First-principles data

- Ba2LaSbO6 (space group Fm-3m, No. 225): DFT-r2SCAN volume 16.3 Å³/atom
- V3In (space group Pm-3n), on the lattice of Ta3In: DFT-HSE06 density of states within about 0.2 eV of the Fermi level 0.392 states/eV per atom, spin polarisation near the Fermi level -14.05 %, largest spin moment on one atom 1.306 μB
- Cs2TiSe3 (space group Cmcm, No. 63), +2% isotropic strain within the (010) plane: SG4 volume 34.8 Å³/atom
- Mg2AgZn3 (space group R-3m, No. 166): HSEsol density of states within about 0.4 eV of the Fermi level 0.211 states/eV per atom
- KLiTe (space group P4/nmm): PET-OMAD-S (machine-learned potential) volume 29.0 Å³/atom; vs experimental value: volume 30.12 Å³/atom (diffraction)
- WGe5C6 (space group C222, No. 21), at p = 6 GPa: HSEsol volume 11.8 Å³/atom
- Mg3TlN (space group Pm-3m, No. 221): DFT-r2SCAN Poisson's ratio (Hill average) 0.242, longitudinal speed of sound in a polycrystal 4.945 km/s, transverse speed of sound in a polycrystal 2.887 km/s, elastic Debye temperature 374.5 K
- CaMgIn (space group P4/nmm, No. 129), at p = 4 GPa: DFT-r2SCAN volume 25.5 Å³/atom
- aluminum nitride (AlN) (space group F-43m, No. 216), under +3.38% shear between [110] and [001]: DD-r²SCANH calculated smallest direct gap 6.309 eV; vs experimental value: AlN (F-43m): smallest direct gap 5.93 eV (film, spectroscopic ellipsometry)
- CrAg5 (space group Cmmm): PET-OMat-S (machine-learned potential) shear modulus (Hill average) 26.21 GPa, Young's modulus (Hill average) 70.81 GPa, highest zone-centre vibration of the computed cell 177.1 cm⁻¹, Poisson's ratio (Hill average) 0.351, longitudinal speed of sound in a polycrystal 3.502 km/s, transverse speed of sound in a polycrystal 1.679 km/s
- VMnGa2 (space group F-43m, No. 216): SG4 (remark: without LO-TO splitting) top optical phonon 266 cm-1
- YMg2SbO6 (space group R3, No. 146): HISS calculated band gap 6.36 eV